Calculated properties

Compound & Symmetry & Case & Method & Remark & Result & measured \\
\hline
SnSeS & Imma & (110) surface, 10.6 Å film & PBE & - & ionization energy 5.78 eV & - \\
Zn₄HgCdMg₆O₁₂ & P1 & - & SevenNet-l3i5+D3(BJ) (machine-learned potential) & - & Voigt–Reuss–Hill shear modulus 34.30 GPa; E_VRH 93.75 GPa; highest Γ-point phonon frequency of the simulation cell 599.2 cm-1; mixing energy relative to Mg₃CdZn₂O₆ and Mg₃HgZn₂O₆ in the P1 structure 0.320 meV/atom & - \\
fluorite-type Al₂Pt & - & - & PBEsol & - & unit cell dimension a 5.896 Å; volumetric mass density 8.071 g/cm3; mean NN distance 2.553 Å; shortest interatomic distance 2.553 Å & a = 5.912 Å (anti-CaF2 type, powder XRD with LaB6 standard), density 7.963 g/cm³ (X-ray) \\
cubic Laves phase Mo₂Zr & - & neutral vacant Zr site (Vac_Zr), periodic cell with 24 atoms & PBEsol & - & N(E) within ~0.4 eV of E_F 0.833 states/eV per atom & - \\
Ge₂SiN₄ & Cc & neutral vacant Ge site (Vac_Ge) (site 1 of 2), 28-atom supercell, elemental reference states & PBEsol & - & energy of formation 8.52 eV & - \\
PdPtSi₂ & P2₁/m & (010)-oriented surface, slab thickness = 3.6 Å & vdW-DF-cx & doubtful: it includes the strain energy of another functional's geometry & specific surface energy 1.65 J m-2 & - \\
SnTiSSe₃ & Pm & - & PBE+D3(BJ) & - & mean interlayer d-spacing 5.867 Å & - \\
Ti₃Pb & P6₃/mmc & (0001)-oriented surface, slab thickness = 7.0 Å & PBE & - & calculated band gap E_g 0.00 eV & - \\
ordered YTa₀.₅Nb₀.₅O₄ & C2 & P incorporated on the O sublattice (P_O) (site 2 of 4), x_P = 6.25% & HSE06@PBE & - & calculated largest E_g near the Fermi energy 1.778 eV; calculated occupied-unoccupied gap 1.535 eV; net magnetic moment of the simulation cell (spin only) 1 Bohr magnetons; maximum spin magnetic moment on a single atom 0.264 Bohr magnetons & - \\
TaNbC2 & P4/mmm & (110) surface, 11.1 Å film & LDA & doubtful: it includes the strain energy of another functional's geometry & specific surface energy 2.04 J m-2 & - \\
tetradymite-type Sb₂SeTe₂ & - & nanosheet, 1 monolayer & PBE+D3(BJ) & - & ionization energy 4.88 eV & - \\
Ga₄YLi & P6̄m2 & - & r2SCAN & - & unit cell dimension a 4.292 Å; cell parameter along the c axis 6.908 Å & a = 4.317, c = 6.872 Å (diffraction) \\
Ti₂ZrN₃ & Immm & - & PET-OMAD-S (machine-learned potential) & - & transverse wave speed c_T in a polycrystalline solid 4.743 km/s; Debye temperature from elastic constants 725.0 K & - \\
ilmenite SnMgO₃ & - & (0001)-oriented surface, slab thickness = 4.6 Å & LDA & - & specific surface energy 1.12 J m-2 & - \\
InGaSb2 & Cm & - & MACE-MPA-0 (machine-learned potential) & - & formation enthalpy -0.13 eV/atom & - \\
ordered In₀.₅Al₁.₅O₃ & R3 & Ge incorporated on the Al sublattice (Ge_Al) (site 2 of 3), 1 out of 12 & PBEsol & - & unit cell dimension a 4.990 Å; cell parameter along the c axis 13.48 Å; ⟨d⟩ from the doped site to its 6 NNs 2.076 Å; change in average atomic volume 2.261 % & - \\
stannite ZnCu₂GeSe₄ & - & - & PBE & - & calculated occupied-unoccupied gap 0.000 eV & - \\
L12 Al₃Sc & Pm3̄m & neutral vacant Sc site (Vac_Sc), 32-site supercell, μ_Sc at the Sc-rich limit & PBEsol & - & energy of formation 2.57 eV & - \\
Pt₂Si & I4/mmm & (100)-oriented surface, slab thickness = 6.0 Å & PBE & - & specific surface energy 1.47 J m-2 & - \\
Cd2SSe & R-3m & (11-20) surface, 3.9 Å film & PBEsol & - & mean NN distance 2.512 Å; film thickness (nucleus to nucleus) 2.480 Å; shortest interatomic distance 2.486 Å & - \\
ordered Ge₀.₅Si₀.₅O₂ & P2₁ & (001)-oriented surface, slab thickness = 21.4 Å & PBE+D3 & - & electron affinity χ 5.53 eV & - \\
Sn₆Cu₂Au₃Co & P3̄m1 & (101̄0)-oriented surface, slab thickness = 3.6 Å & r2SCAN & - & N(E) within ~0.2 eV of E_F 0.559 states/eV per atom & - \\
wurtzite AlP & P6₃mc & (112̄0)-oriented surface, slab thickness = 7.8 Å & LDA & - & ionization energy 6.02 eV & - \\
Cd₂BeMg₂Te₅ & R3m & - & PET-OMat-S (machine-learned potential) & without LO-TO splitting & maximum zone-center phonon frequency (no LO-TO splitting) 450 cm-1 & - \\
ordered AlP₀.₅As₀.₅ & Cm & - & r2SCAN & - & unit cell dimension a 17.17 Å; unit-cell edge length b 3.941 Å; cell parameter along the c axis 7.886 Å; β (conventional cell) 103.3 degrees & - \\
double perovskite InAgCs₂Br₆ & Fm3̄m & neutral vacant In site (Vac_In), periodic cell with 40 atoms & LDA & doubtful & net magnetic moment of the simulation cell (spin only) 0.002 Bohr magnetons; maximum spin magnetic moment on a single atom 0.000 Bohr magnetons & - \\
AlInO₃ & R32 & - & PBE & - & Voigt–Reuss–Hill shear modulus 84.42 GPa; E_VRH 220.1 GPa; C11 331.1 GPa; C12 157.4 GPa; C13 108.7 GPa; C33 285.0 GPa & - \\
MgMnS2 & Cm & (010) surface, 7.3 Å film & HSE06 & not the ground state & ionization energy 6.19 eV & - \\
MoNiSi & F-43m & Cu substituting for Ni, 1 in 8 & PBE & - & N(E) within ~0.4 eV of E_F 1.004 states/eV per atom; spin polarization around the Fermi energy 13.11 %; net magnetic moment of the simulation cell (spin only) 11.99 Bohr magnetons; maximum spin magnetic moment on a single atom 1.168 Bohr magnetons & - \\
CaGe & Cmcm & - & r2SCAN & - & formation enthalpy -0.76 eV/atom & - \\
BiSbSTe2 & - & sheet & PBEsol & - & electron affinity χ 4.41 eV & - \\
PtRhO₄ & Cmmm & neutral vacant Rh site (Vac_Rh), periodic cell with 24 atoms & PBEsol & - & average nearest-neighbor outward relaxation at the defect site 0.022 Å; greatest distance moved by any host atom 0.066 Å & - \\